wurtzite Si0.5Ge0.5 (P63mc, #186) / PET-OMat-S (machine-learned potential) (remark: without LO-TO splitting) / highest Γ-point phonon frequency 398 cm⁻¹ [expt.: Si0.5Ge0.5 (diamond-type random alloy, Fd-3m): highest zone-centre phonon = 490 cm⁻¹ (film, 300 K, Raman scattering)]
orthorhombic TaNb2Cu6In3 (Cmmm, #65) / r2SCAN (remark: without LO-TO splitting) / highest Γ-point phonon frequency 217 cm⁻¹
monoclinic La2CuAgPt4Zn4 (P2/m, #10) / LDA (remark: doubtful: it includes the strain energy of another functional's geometry) / LaAgPt2Zn2–LaCuPt2Zn2 mixing energy (Cccm endmembers as reference) 0.648 meV atom⁻¹
orthorhombic MgCuO2 (Cmme, #67) / r2SCAN / electronic DOS in a window of about ±0.4 eV centered on the Fermi energy 0.269 states/eV per atom